Calculated properties

Within r²SCAN+U, ferropseudobrookite (Ti2FeO5) is found to have a maximum on-site magnetic moment of 3.40 μB, a magnetic polarization J of 0.00 T and a FM stabilisation energy against the most favourable competing order of -13 meV per magnetic atom.

Within r²SCAN+U, monoclinic Sr2MnP3O11 [P21/c, No. 14] (remark: the magnetic order is undecided) is found to have a maximum on-site magnetic moment of 3.38 μB, a magnetic polarization J of 0.22 T and a FM stabilisation energy against the most favourable competing order of -1 meV per magnetic atom.

Within r²SCAN, hexagonal GaFe3Ta2 [P63/mmc, No. 194] is found to have a maximum on-site magnetic moment of 2.24 μB, a magnetic polarization J of 0.00 T, an abs((N_↑ − N_↓)/(N_↑ + N_↓)) at E_F of 0.00 % and a FM stabilisation energy against the most favourable competing order of -21 meV per magnetic atom.

orthorhombic MoBiO4 [Pna21, No. 33] was studied in r²SCAN (remark: the magnetic order is undecided), where its maximum on-site magnetic moment equals 0.48 μB, its magnetic polarization J equals 0.13 T and its FM stabilisation energy against the most favourable competing order equals 2 meV per magnetic atom.

triclinic Cr2Cu5O10 [P-1, No. 2] was studied in r²SCAN+U, where its maximum on-site magnetic moment equals 0.67 μB, its magnetic polarization J equals 0.00 T and its FM stabilisation energy against the most favourable competing order equals -74 meV per magnetic atom.

DyCo3NiC [P6/mmm] was studied in r²SCAN (remark: 4f moments left out; the magnetic order is undecided), where its maximum on-site magnetic moment equals 0.61 μB, its magnetic polarization J equals 0.33 T, its abs((N_↑ − N_↓)/(N_↑ + N_↓)) at E_F equals 55 % and its FM stabilisation energy against the most favourable competing order equals 3 meV per magnetic atom.

monoclinic TiCrNiS4 [Cm, No. 8] was studied in r²SCAN (remark: the magnetic order is undecided), where its maximum on-site magnetic moment equals 2.68 μB, its magnetic polarization J equals 0.00 T, its abs((N_↑ − N_↓)/(N_↑ + N_↓)) at E_F equals 0.00 % and its FM stabilisation energy against the most favourable competing order equals -13 meV per magnetic atom.

monoclinic FeLi4SbO6 [C2, No. 5] was studied in r²SCAN+U, where its maximum on-site magnetic moment equals 4.00 μB, its magnetic polarization J equals 0.00 T and its FM stabilisation energy against the most favourable competing order equals -2 meV per magnetic atom.

Within r²SCAN, rhombohedral Ti2MnMgO6 [R3, No. 146] is found to have a maximum on-site magnetic moment of 4.04 μB, a magnetic polarization J of 0.00 T and a FM stabilisation energy against the most favourable competing order of -6 meV per magnetic atom.

monoclinic V3NbO8 [P2/m, No. 10] was studied in r²SCAN+U (remark: the magnetic order is undecided), where its maximum on-site magnetic moment equals 1.41 μB, its magnetic polarization J equals 0.37 T and its FM stabilisation energy against the most favourable competing order equals 0.0 meV per magnetic atom.

Ti5O9 [P-1] was studied in HSE, where its maximum on-site magnetic moment equals 0.65 μB, its magnetic polarization J equals 0.00 T and its FM stabilisation energy against the most favourable competing order equals -3 meV per magnetic atom.

Within r²SCAN, hexagonal Fe4TmB [P6/mmm, No. 191] (remark: 4f moments left out) is found to have a maximum on-site magnetic moment of 2.77 μB, a magnetic polarization J of 1.27 T, an abs((N_↑ − N_↓)/(N_↑ + N_↓)) at E_F of 8 % and a FM stabilisation energy against the most favourable competing order of 26 meV per magnetic atom. When it is measured, the saturation moment per atom is 0.193 μB (CeCo4B type, 4.2 K).

Within r²SCAN, orthorhombic FeHfSb [Pnma, No. 62] is found to have a maximum on-site magnetic moment of 2.05 μB, a magnetic polarization J of 0.00 T, an abs((N_↑ − N_↓)/(N_↑ + N_↓)) at E_F of 0.00 % and a FM stabilisation energy against the most favourable competing order of -81 meV per magnetic atom.

Within r²SCAN, monoclinic Pd2Ti2La [C2/m, No. 12] is found to have a maximum on-site magnetic moment of 0.80 μB, a magnetic polarization J of 0.00 T, an abs((N_↑ − N_↓)/(N_↑ + N_↓)) at E_F of 0.00 % and a FM stabilisation energy against the most favourable competing order of -9 meV per magnetic atom.

triclinic NiAsO3 [P1, No. 1] was studied in HSE, where its maximum on-site magnetic moment equals 1.72 μB, its magnetic polarization J equals 0.00 T and its FM stabilisation energy against the most favourable competing order equals -6 meV per magnetic atom.

Within r²SCAN+U, cubic MnBa2TeO6 [Fm-3m, No. 225] is found to have a maximum on-site magnetic moment of 4.22 μB, a magnetic polarization J of 0.00 T and a FM stabilisation energy against the most favourable competing order of -31 meV per magnetic atom. In the lab, it shows an ordered moment of 4.34 μB (for Mn, 2.1 K, neutron powder diffraction).

Within r²SCAN+rVV10, rhombohedral NbZr3Se8 [R-3m, No. 166] is found to have a maximum on-site magnetic moment of 0.44 μB, a magnetic polarization J of 0.00 T, an abs((N_↑ − N_↓)/(N_↑ + N_↓)) at E_F of 0.00 % and a FM stabilisation energy against the most favourable competing order of -6 meV per magnetic atom.

orthorhombic CrZrSi [Pnma, No. 62] was studied in r²SCAN, where its maximum on-site magnetic moment equals 2.72 μB, its magnetic polarization J equals 0.00 T, its abs((N_↑ − N_↓)/(N_↑ + N_↓)) at E_F equals 0.00 % and its FM stabilisation energy against the most favourable competing order equals -217 meV per magnetic atom.

monoclinic TaFeMn2O6 [Pc, No. 7] was studied in r²SCAN (remark: the magnetic order is undecided), where its maximum on-site magnetic moment equals 4.10 μB, its magnetic polarization J equals 0.00 T and its FM stabilisation energy against the most favourable competing order equals -85.9 meV per magnetic atom.

Within r²SCAN+U, monoclinic Mn2As2O7 [C2/m, No. 12] is found to have a maximum on-site magnetic moment of 4.24 μB, a magnetic polarization J of 0.00 T and a FM stabilisation energy against the most favourable competing order of -5 meV per magnetic atom.

Within r²SCAN+U, CaVO2 [I41/amd] is found to have a maximum on-site magnetic moment of 2.21 μB, a magnetic polarization J of 0.00 T and a FM stabilisation energy against the most favourable competing order of -109 meV per magnetic atom.

Within r²SCAN, cubic Cr23C6 [Fm-3m, No. 225] (remark: the magnetic order is undecided) is found to have a maximum on-site magnetic moment of 2.40 μB, a magnetic polarization J of 0.06 T and an abs((N_↑ − N_↓)/(N_↑ + N_↓)) at E_F of 7 %.

orthorhombic Cr2V2C3 [Cmcm, No. 63] was studied in r²SCAN, where its maximum on-site magnetic moment equals 1.47 μB, its magnetic polarization J equals 0.00 T and its abs((N_↑ − N_↓)/(N_↑ + N_↓)) at E_F equals 0.00 %.

Within r²SCAN, NiAs-type MnSe is found to have a maximum on-site magnetic moment of 4.33 μB, a magnetic polarization J of 0.00 T and a FM stabilisation energy against the most favourable competing order of -178.7 meV per magnetic atom.